DFT results

Within r2SCAN+U, WAlO4 (C2/m) is found to have a mean atomic volume of 10 Å3/atom. In experiments on WAlO4 (C2/m), the volume is 9.78 Å³/atom (diffraction).

Within r²SCAN, Ni4O3 (Pm-3m) is found to have a mean atomic volume of 10 Å3/atom.

Within r2SCANh, VCoO4 (Cmcm) is found to have a mean atomic volume of 10 Å3/atom.

Within r2SCAN+rVV10, rhombohedral Bi2Se3 is found to have a mean atomic volume of 29 Å3/atom. When it is measured, the volume is 28.38 Å³/atom (diffraction).

YScO2(O2) (P21/m) was studied in r²SCAN, where its mean atomic volume equals 12 Å3/atom.

ordered CuAlTe1.5Se0.5 (P222_1) was studied in HSE, where its mean atomic volume equals 26 Å3/atom.

SnCa4As4 (P-43n) was studied in r²SCAN, where its mean atomic volume equals 27 Å3/atom.

Zr4Mn3Fe3Ni2 (C2/m) was studied in r²SCAN, where its mean atomic volume equals 15 Å3/atom.

Cd4Ag15O20 (P4/m) was studied in r²SCAN, where its mean atomic volume equals 13 Å3/atom.

Within r²SCAN, ZnCN2 (I-42d) is found to have a mean atomic volume of 13 Å3/atom. In the lab, ZnCN2 (I-42d) shows a volume of 13.16 Å³/atom (293 K, diffraction).

BaK2SiTe4 (I-42m) was studied in r2SCAN+rVV10, where its mean atomic volume equals 36 Å3/atom.

Al2Ge2O7 (C2/c) was studied in r²SCAN, where its mean atomic volume equals 11 Å3/atom. When it is measured, the volume is 11.39 Å³/atom (diffraction).

GdNaRb2H6 (Fm-3m) was studied in HSE, where its mean atomic volume equals 19 Å3/atom.

Mo3W2In2O10 (P-1) was studied in r²SCAN, where its mean atomic volume equals 15 Å3/atom.

Within r²SCAN, Al6W28BaGe2B32 (Cmmm) is found to have a mean atomic volume of 11 Å3/atom.

Within r²SCAN, Cd2AlTaO6 (R3) is found to have a mean atomic volume of 12 Å3/atom.

SnP2S6 (R3) was studied in HSE06+D3, where its mean atomic volume equals 21 Å3/atom.

Y3C4I2 (Cmc21) was studied in rev-vdW-DF2, where its mean atomic volume equals 21 Å3/atom.

AlB2-type CaB2 was studied in r2SCAN+rVV10, where its mean atomic volume equals 12 Å3/atom.

Within r²SCAN, Ca2Mg9Rh4 (I4/mmm) is found to have a mean atomic volume of 19 Å3/atom.

Within r²SCAN, SnZnLi2Se2S2 (Pc) is found to have a mean atomic volume of 23 Å3/atom.

Sn3As2O (Cm) was studied in r²SCAN, where its mean atomic volume equals 24 Å3/atom.

Ta32BeSr7O88 (P1) was studied in r²SCAN, where its mean atomic volume equals 13 Å3/atom.

Bi8W44Zr8Cs (P4/mmm) was studied in GGA-PBEsol, where its mean atomic volume equals 20 Å3/atom.

Within r²SCAN, Lu2KTe4 (R-3m) is found to have a mean atomic volume of 34 Å3/atom.

YPr2Na3O6 (Fddd) was studied in r2SCAN+rVV10, where its mean atomic volume equals 15 Å3/atom.

Within r²SCAN, MoCa11C24 (Pm) is found to have a mean atomic volume of 15 Å3/atom.

La10O10TeSe4 (P-3m1) was studied in r²SCAN, where its mean atomic volume equals 21 Å3/atom.

Within r²SCAN, RhOs3Ca2 (P6_3/mmc) is found to have a mean atomic volume of 18 Å3/atom.

ordered InPSe1.5S2.5 (P2) was studied in HSE06+D3, where its mean atomic volume equals 24 Å3/atom.

Al6Zn3SiP4Se8 (I-42m) was studied in r²SCAN, where its mean atomic volume equals 22 Å3/atom.

CoYGe (P4/nmm) was studied in r²SCAN, where its mean atomic volume equals 19 Å3/atom.